LiPN2 in I-42d, -0.5% biaxial strain in the (001) plane / r2SCAN meta-GGA / hole conductivity effective mass (directional harmonic mean): 1.274 m_0
Al₂AsB₂N₃ in Amm2, #38 / r2SCAN meta-GGA / DOS within ~0.2 eV of EF: 0.115 states/eV per atom
As₃In₇PSb₃ in Imm2, #44 / PET-OMAD-S (machine-learned potential) / heat of formation: -0.12 eV per atom
tungsten sulfide selenide (WSeS), nanosheet, +2.25% uniaxial strain along a shortest lattice vector / HSE06@PBE (remark: doubtful) / E_vac − E_CBM: 3.40 eV
3C-aluminium nitride, +2% biaxial strain in the (111) plane / vdW-DF-C09 / mean atomic volume: 11.0 Å³/atom; vs measured: unstrained AlN (P63mc): volume 10.43 Å³/atom (diffraction)
tungsten diphosphide (WP₂) in Cmc2₁, #36, +2.4% uniaxial strain along [100], other dimensions held / PET-OMAD-S (machine-learned potential) / E_strained − E_unstrained: 7.264 meV per atom / uniaxial normal stress (compression negative): 6.562 GPa
BaPb3 in R-3m, +2% uniaxial strain along [0001] / DFT (PBEsol) / calculated Eg: 0.00 eV; vs measured: unstrained BaPb3 (R-3m): band gap 0 eV (a metal, no gap)
CsRbAl2Cl6 in F-43m / PET-OMat-S (machine-learned potential) / Hill shear modulus: 8.64 GPa / Young's modulus (Voigt–Reuss–Hill average): 22.79 GPa / C11: 35.02 GPa / C12: 13.91 GPa / C44: 7.56 GPa / Hill-averaged Poisson ratio: 0.319
Ge2Ga2Se5 in P-3m1 / SCAN / DOS within ~0.2 eV of EF: 0.144 states/eV per atom
wurtzite zinc monosulfide, -3% uniaxial strain along [1-100] / DFT (PBE) / lowest ω_opt(Γ) (< 0 if imaginary): 68.48 cm-1 / average electronic part of the relative permittivity: 5.859 / isotropically averaged refractive index n(λ → ∞): 2.421; vs measured: unstrained ZnS (phase not stated): electronic permittivity 5.1 (square of refractive index), refractive index 2.36 (at 600 nm)
CdFeO₂ in P4/mmm, #123 / DFT (PBEsol) / DOS within ~0.2 eV of EF: 0.828 states/eV per atom / average Fermi velocity: 1.506 10⁵ m/s / degree of spin polarisation around EF: -98.20 % / Hill shear modulus: 42.33 GPa / Young's modulus (Voigt–Reuss–Hill average): 116.9 GPa / C11: 229.6 GPa
TiNbGe2Si2 in C2 / MACE-MPA-0 (machine-learned potential) / mean atomic volume: 15.3 Å³/atom